Calculated properties

rhombohedral Li4OsH6 (R-3c, no. 167), neutral missing Os atom, 44-site supercell by DFT (PBEsol) -> net spin moment of the cell 2 μB, largest spin moment on one atom 0.556 μB
Fe3Co8NiPd (Cm) by DFT (PBEsol) -> formation energy 0.0 eV per atom
tetragonal Ti5Zn4Al (P4/mmm, no. 123) by PBEsol+DMFT -> largest lasting moment of a d shell in the paramagnet 0.443 μB, largest instantaneous moment of a d shell 1.766 μB, mass enhancement of the quasiparticles 1.448
trigonal TaV3Ga2C2 (P3m1, no. 156) by DFT (r2SCAN) -> density of states within about 0.4 eV of the Fermi level 0.528 states/eV per atom
(110)-oriented tetragonal Co3GaAl2 surface (P4/mmm, no. 123), film thickness 8.0 Å by DFT (LDA) -> density of states within about 0.2 eV of the Fermi level 0.772 states/eV per atom
monoclinic Mo2VSe6 (Cm, no. 8), neutral missing Mo atom (site 2 of 2), 27-site supercell by r2SCAN+rVV10 -> density of states within about 0.4 eV of the Fermi level 0.382 states/eV per atom, spin polarisation near the Fermi level -5.61 %, net spin moment of the cell 0.567 μB, largest spin moment on one atom 0.628 μB
cubic TiNiCuAl (F-43m, no. 216) by DFT (r2SCAN) -> calculated band gap 0.0 eV
chalcopyrite ZnSnAs2 (I-42d, no. 122), Zn-site Co, substitution level 1/10 by HSE12s -> calculated widest gap near the Fermi level 0.839 eV, calculated gap between filled and empty levels 0.839 eV, net spin moment of the cell 3 μB, largest spin moment on one atom 2.548 μB [observed: undoped ZnSnAs2 (I-42d): band gap = 0.7 eV (polycrystal, thermal gap from Arrhenius slope of high-temperature conductivity)]
monoclinic Ca3Mg3In8 (C2/m, no. 12), neutral missing Mg atom (next to 4 In and 4 Mg), 28-site supercell by DFT (r2SCAN) -> mean outward shift of the defect site's first shell of neighbours -0.161 Å, largest shift of a host atom 0.307 Å
In2AlSb3 (P1) by hybrid DFT (HSE06) -> density of states within about 0.4 eV of the Fermi level 0.336 states/eV per atom
(10-10)-oriented hexagonal Y3PtAl3Si2 surface (P-62m, no. 189), film thickness 17.8 Å by HSE12 -> work function 2.9 eV
trigonal Cd3SSe2 (P3m1, no. 156), Cd-site In (site 3 of 6), substitution level 1/18 by B3LYP -> calculated widest gap near the Fermi level 0.896 eV, calculated gap between filled and empty levels 0.000 eV